bismuth(III) selenide (space group P$\bar{3}$m1)
functional: HSE06+D3(BJ)
volume per atom: 28 Å³/atom
measured: Bi2Se3 (R-3m): volume 28.38 Å³/atom (diffraction)

Be$_{2}$F$_{3}$I (space group Cm)
functional: HSE06+D3
calculated E$_{gap}$: 6.1 eV

ordered Mg$_{0.375}$Hg$_{0.625}$S (space group R3m), pressurized to 2 GPa
functional: r²SCAN
electron effective mass m*: 0.11 m_0

Ga$_{2}$Ir$_{2}$La (space group I4/mmm)
functional: PBEsol
elastic stiffness coefficient c$_{33}$: 195.2 GPa
elastic stiffness coefficient c$_{44}$: 56.86 GPa
Poisson's ratio (Voigt–Reuss–Hill average): 0.314
longitudinal sound speed in the polycrystalline material: 4.197 km/s
aggregate shear-wave velocity V$_{S}$: 2.186 km/s
Debye temperature Θ$_{D}$ from the average sound velocity: 276.1 K